formula  space group  functional  V/N [Å3/atom]  measured
BaSn2S3 (barium tin sulfide)  Cmcm  DFT-PBEsol  29.1  BaSn2S3 (P21/m): volume 26.70 Å³/atom (diffraction)